{"compound": "Ca3BAsO3", "space_group": "P63/mmc", "method": "PBEsol", "frequency of the lowest Γ-point optical mode (negative values denote imaginary frequencies) [1/cm]": 78.87, "⟨ε∞⟩": 5.311, "average κL at 300 K [W/m·K]": 2.707, "κph(300 K) perpendicular to the c axis [W/m·K]": 2.583, "lattice thermal conductivity κL along c at 300 K [W/m·K]": 2.957, "mean κ_lat of the monoisotopic crystal at T = 300 K [W/m·K]": 2.745}
{"compound": "Ti3In", "space_group": "P4/mmm", "method": "PBEsol", "frequency of the lowest Γ-point optical mode (negative values denote imaginary frequencies) [1/cm]": 146.7}
{"compound": "Sc2O3", "space_group": "C2/m", "experiment": "Sc2O3 (Ia-3): electronic permittivity 4 (from n squared), refractive index 1.994 (at 589 nm)", "method": "PBEsol", "frequency of the lowest Γ-point optical mode (negative values denote imaginary frequencies) [1/cm]": 100.0, "⟨ε∞⟩": 4.674, "isotropically averaged refractive index n(λ → ∞)": 2.162}
{"compound": "LuPd2Sn", "space_group": "Fm-3m", "system": "+0.75% shear strain between [001] and [110]", "experiment": "unstrained LuPd2Sn (Fm-3m): electron–phonon coupling constant 0.58 (polycrystal, by McMillan's formula, inverted McMillan formula from Tc and the Debye temperature)", "method": "r²SCAN", "frequency of the lowest Γ-point optical mode (negative values denote imaginary frequencies) [1/cm]": 71.60, "electron-phonon coupling constant λ": 0.846, "300 K electron mean free path [nm]": 4.200}